We ran r2SCAN on Pb8SnSiGe2 (space group I4/mmm) and found that its calculated band gap is 0.00 eV. When cubic SrZrO3 (space group Pm-3m) is calculated with LDA, the calculated band gap is 3.29 eV. We ran HSE03 on TiGeO4 (space group Cmmm) (in the SnGeO4 lattice) and found that its calculated band gap is 2.11 eV. We ran HSE06@PBE on SiC (carborundum) (space group P63mc) ((0001) plane strained biaxially by +1.6%) and found that its calculated band gap is 2.84 eV. Experimentally, unstrained SiC (3C) has a band gap of 2.3 eV (indirect; same value listed for 0 K and room temperature). When Mo2Ru2CP3 (space group P3m1) is calculated with LAK, the calculated band gap is 0.00 eV. When ZrV3Si2Ge2 (space group Pm) (in the ZrTi3Si2Ge2 lattice) is calculated with r2SCAN, the calculated band gap is 0.00 eV. When PbSnHf2O6 (space group P4/mmm) (P = 6 GPa) is calculated with HSE06@PBE, the calculated band gap is 3.03 eV. We ran HSE06 on LuTaO4 (space group P-4m2) and found that its calculated band gap is 3.86 eV. We ran HSE06@PBE on LuSi2TaO8 (space group I-4) ((001) plane strained biaxially by +1.2%) and found that its calculated band gap is 5.28 eV. We ran MS2 on MoTe2 (space group P21/m) and found that its calculated band gap is 0.00 eV. In the lab, MoTe2 (P21/m) shows a band gap of 0.01 eV (film, 1 layer, Arrhenius fit of resistance near charge neutrality). When Sn2HfSiO8 (space group Cmm2) (in the Sn2GeSiO8 lattice) is calculated with PBE0, the calculated band gap is 5.36 eV. We ran GW (G₀W₀@PBE) on Al3PAsSb (space group Imm2) and found that its calculated band gap is 1.77 eV.